First-principles data

r²SCAN predicts that W₂Ag₄CuNi in P4/nmm, no. 129 has a formation enthalpy of 0.84 eV/atom.
HSE06 gives Au₃InSnBi in R3, no. 146 (remark: doubtful: it includes the strain energy of another functional's geometry) a formation enthalpy of -0.04 eV/atom.
MACE-MPA-0 (machine-learned potential) gives RbMgBiCl₆ in P312, no. 149 a formation enthalpy of -1.67 eV/atom.
SCAN+rVV10 predicts that Hf2InP in P63/mmc has a theoretical band gap of 0.00 eV.
r²SCAN gives MgPt₂ in Pnma, no. 62 a density of states within about 0.4 eV of the Fermi energy of 0.407 states/eV per atom.
r2SCAN+D3(BJ) predicts that CI₂Se₄ in Pna2₁, no. 33 (at 6 GPa) has an effective mass of electrons of 0.36 m₀.
r²SCAN predicts that In2Se in C2/m (+2.4% biaxial strain in the (100) plane) has a density of states within about 0.2 eV of the Fermi energy of 0.126 states/eV per atom.
r2SCAN+rVV10 gives Pd₂NiSn₄ in R-3m, no. 166 a density of states within about 0.2 eV of the Fermi energy of 0.342 states/eV per atom.
PBEsol predicts that WLi₆ in Fm-3m, no. 225 (remark: doubtful: a missing or small moment may come from starting with too little spin, or none) has a mean atomic volume of 18.2 Å3/atom.
PBEsol predicts that cubic antiperovskite Ca₃GeO (at 4 GPa) (remark: doubtful: two programs disagree under PBEsol) has an optical constant k at λ = 193 nm of 1.415.
TASK predicts that double perovskite Sr₂AlTaO₆ in Fm-3m, no. 225 (under uniaxial strain of -2% in the [110] direction) has an optical absorption threshold at 10 per micron of 5.461 eV, an optical reflectivity at a wavelength of 589 nm of 10.47 %, a RI at 589 nm of 1.957, an optical constant k at λ = 589 nm of 0.000, a RI at 193 nm of 2.148 and an optical constant k at λ = 193 nm of 1.447.
HSE06 gives C54 RuAl₂ (-1% equibiaxial strain in (001)) a theoretical band gap of 0.53 eV. In the lab, unstrained RuAl2 (Fddd) shows a band gap of 0.3 eV (polycrystal, 95% dense, Arrhenius fit of resistivity above 500 K).